DFT results

Calculations on p-type conduction in Cd2SeTe (R3m) with r2SCAN + spin-orbit coupling (remark: The undoped crystal's own electrons and holes change the coefficient by 10 μV/K or more up to 10¹⁸ per cm³ at 600 K and up to 10¹⁹ at 900 K, and the second set's often at heavier doping and lower temperature too. Those values, of which some even have their sign reversed, hang on the gap, and on giving electrons and holes the same relaxation time. r2SCAN usually makes a gap too narrow. HSE06 gives these bands a gap of 0.77 eV) yield a Seebeck coefficient at 600 K (doping 1e+18 per cm³) of 428 μV/K, a Seebeck coefficient at 600 K (doping 1e+19 per cm³) of 311 μV/K, a Seebeck coefficient at 600 K (doping 1e+20 per cm³) of 149 μV/K and a Seebeck coefficient at 600 K (doping 1e+21 per cm³) of 53 μV/K.
Calculations on Bi2EuS4 (Pnma) with DFT-r2SCAN yield a rms displacement along one axis at 0 K (Eu) of 0.041 Å, a rms displacement along one axis at 0 K (Bi) of 0.038 Å and a rms displacement along one axis at 0 K (S) of 0.056 Å.
With r2SCAN and HSE06, we obtain for ZnMnS2 (P3m1) a strongest infrared line of 262 cm-1, a strongest infrared line's intensity of 393 km/mol, a total infrared intensity of 1053 km/mol and a highest polar longitudinal frequency of 348 cm-1.
With r2SCAN+rVV10, we obtain for BaErCuSe3 (Cmcm) (at 300 K) a lattice thermal conductivity of 2.4 W/(m K), an isotopically pure lattice thermal conductivity of 2.4 W/(m K), a lattice thermal conductivity in 100 nm grains of 1.7 W/(m K), a lattice thermal diffusivity of 1.5 mm²/s, an isochoric heat capacity of 1.60 MJ/(m³ K) and a heat capacity weighted anharmonic linewidth percent of frequency of 2.1.
With DFT-r2SCAN, we obtain for Ca3IrN3 (Cmcm) a rms displacement along one axis at 298 K (Ca) of 0.081 Å, a rms displacement along one axis at 298 K (Ir) of 0.066 Å and a rms displacement along one axis at 298 K (N) of 0.084 Å.
Calculations on P2Se6Sn2 (P21/c) with r2SCAN+rVV10 yield a volume of 25.8 Å³/atom. In experiments on it, the volume is 25.23 Å³/atom (diffraction).
Calculations on Ba2CaCr2O6 (I4/mmm) (T/K = 300) with r2SCAN+U yield a lattice thermal conductivity within one 100 nm grain (a) of 5.5 W/(m K), a lattice thermal conductivity within one 100 nm grain (b) of 5.5 W/(m K) and a lattice thermal conductivity within one 100 nm grain (c) of 1.9 W/(m K).
With r2SCAN and HSE06, we obtain for SrIrTeO6 (P312) a highest polar longitudinal frequency of 689 cm-1.
With r2SCAN+rVV10 and r2SCAN, we obtain for Cu4Te4Zr (I-42m) a strongest infrared line of 249 cm-1, a strongest infrared line's intensity of 172 km/mol, a total infrared intensity of 329 km/mol and a highest polar longitudinal frequency of 257 cm-1.
With DFT-r2SCAN, we obtain for CuS2Tm (Pnma) an electron Frohlich coupling of 1.37, an electron polaron binding of 46 meV, an electron polaron mass of 0.96 m_e, a hole Frohlich coupling of 1.40, a hole polaron binding of 47 meV and a hole polaron mass of 1.1 m_e.
Calculations on O9Se3Te (Cc) with DFT-r2SCAN (remark: without LO-TO splitting) yield a highest zone-center phonon frequency of 953 cm-1.
Calculations on negative charge carriers (e⁻) in O11Zr6 (Pmm2) with HSE06 + spin-orbit coupling yield a Seebeck coefficient at 900 K (doping 1e+18 per cm³) of -621 μV/K, a Seebeck coefficient at 900 K (doping 1e+19 per cm³) of -495 μV/K, a Seebeck coefficient at 900 K (doping 1e+20 per cm³) of -298 μV/K and a Seebeck coefficient at 900 K (doping 1e+21 per cm³) of -107 μV/K.